{"formula": "Rb2VF2Cl4", "sg": "C2/m, monoclinic", "case": "(110)-oriented surface, 5.6 Å film", "xc": "HSEsol", "highest spin magnetic moment among all atomic sites [Bohr magnetons]": 0.813}
{"formula": "ZrVN2", "sg": "P3m1", "xc": "r2SCAN+D3(BJ)", "heat of formation [eV atom⁻¹]": -1.53}
{"formula": "AgH4WNS4", "sg": "I-4, tetragonal", "case": "Ge atom occupying a N lattice site (GeN), 1 in 4", "xc": "r2SCAN+D3(BJ)", "mean dopant–neighbour distance over the 4 closest atoms [angstrom]": 1.516, "ΔV/V (per-atom volumes) [%]": 3.793}
{"formula": "MgV4AlC2", "sg": "P-6m2", "xc": "r²SCAN", "average volume per atom [Å³/atom]": 12.5}
{"formula": "ordered Cd0.5Zn0.125Hg0.375Se0.5Te0.5", "sg": "Cm, monoclinic", "xc": "r²SCAN", "remark": "doubtful: it includes the strain energy of another functional's geometry", "heat of formation [eV atom⁻¹]": -0.45}
{"formula": "Y3Pd12Ag", "sg": "P4/mmm, tetragonal", "case": "neutral antisite Ag on the Y sublattice (AgY) (site 2 of 2), 32-atom cell", "xc": "r²SCAN", "density of electronic states g(E) within roughly 0.4 eV on either side of the Fermi level [states/eV per atom]": 0.684}
{"formula": "SrPdBi2O6", "sg": "R3, rhombohedral", "xc": "RS-DDH", "computed width of the largest electronic gap close to E_F [eV]": 2.226, "computed highest occupied to lowest unoccupied eigenvalue gap [eV]": 2.226}
{"formula": "δ-Sb2Te", "case": "Mn atom occupying a Sb lattice site (MnSb) (site 3 of 3), 1 in 24", "xc": "r2SCAN+rVV10", "substitutional energy [eV]": 0.75}
{"formula": "Ag8Al3Ga3", "sg": "Pm", "xc": "GGA-PBEsol", "average volume per atom [Å³/atom]": 16.4}
{"formula": "Ni4In3Bi3", "sg": "Pm, monoclinic", "xc": "PET-OMat-S (machine-learned potential)", "heat of formation [eV atom⁻¹]": 0.04}
{"formula": "Rb2ReCl6", "sg": "Fm-3m, cubic", "xc": "r²SCAN", "remark": "not the ground state", "net magnetic moment μ [μB/atom]": 0.33}
{"formula": "ordered SnSSe0.75Te0.25", "sg": "Pm, monoclinic", "case": "neutral Li interstitial (Li_i), 24-atom cell", "xc": "rVV10", "density of electronic states g(E) within roughly 0.4 eV on either side of the Fermi level [states/eV per atom]": 0.243}
{"formula": "Y2SnN", "sg": "R-3m, rhombohedral", "xc": "vdW-DF-cx", "density of electronic states g(E) within roughly 0.4 eV on either side of the Fermi level [states/eV per atom]": 0.308}
{"formula": "PtTa2Te6", "sg": "C2/m, monoclinic", "xc": "HSE", "computed energy gap [eV]": 0.00}
{"formula": "hexagonal W2N3", "case": "sheet, 2 layers", "xc": "r2SCAN+D3(BJ)", "density of electronic states g(E) within roughly 0.2 eV on either side of the Fermi level [states/eV per atom]": 0.353}
{"formula": "NbS3-I", "xc": "HSEsol", "computed width of the largest electronic gap close to E_F [eV]": 1.052, "computed highest occupied to lowest unoccupied eigenvalue gap [eV]": 1.052, "experiment": "band gap 1.0 eV (photoconduction edge)"}